Simulation summary

compound  symmetry  case  experimental value  theory  remark  result
Ba3SnS4O  No. 160  -  -  DFT (PBEsol)  doubtful: two programs disagree under PBEsol; without LO-TO splitting  ω_max(Γ) 562 cm-1
ordered Hf0.5Zr0.5O2  No. 119  -1.5% (001) biaxial strain  -  DD-r²SCANH  -  calculated energy gap 6.91 eV
pyrite-type SiN2  -  -  -  r²SCAN+D3(BJ)  without LO-TO splitting  ω_max(Γ) 1029 cm-1
YAg2Si2  I4/mmm  -  -  HSE06 hybrid DFT  -  C33 177.3 GPa; C44 71.84 GPa; ν_VRH 0.264; longitudinal acoustic velocity (polycrystalline average) 5.247 km s⁻¹; polycrystalline shear wave velocity 2.973 km s⁻¹; elastic Debye temperature θD 372.6 K
ScAlRu2  No. 225  -  -  r2SCAN meta-GGA  -  ΔEf -0.61 eV atom⁻¹
KLiCdSe2  No. 119  -  -  r2SCAN meta-GGA  -  electron effective mass m* 0.21 m_e
Ba2La2InGa3Al4  I4mm  -  -  PET-OMat-S (machine-learned potential)  without LO-TO splitting  ω_max(Γ) 259 cm-1
InGaS3  No. 11  at the lattice parameters of InGaSe3  unstrained InGaS3 (P61): band gap 2.73 eV (imaging spectroscopic ellipsometry)  HSE06+D3(BJ)  -  calculated smallest valence-to-conduction band gap at the same k-point 1.826 eV
PbCdSSe  No. 156  -  -  HSE06 hybrid DFT  -  calculated smallest valence-to-conduction band gap at the same k-point 2.134 eV
MgY4Se7  Cm  -  -  DFT (PBEsol)  without LO-TO splitting  ω_max(Γ) 246 cm-1
ordered Pd2In0.5Ga0.5Al2  No. 12  uniaxial [001] strain of -1%  -  SOGGA  -  volume per atom 16.4 Å3/atom
Y3PBi2  No. 164  -  -  HSE06 hybrid DFT  -  calculated energy gap 0.00 eV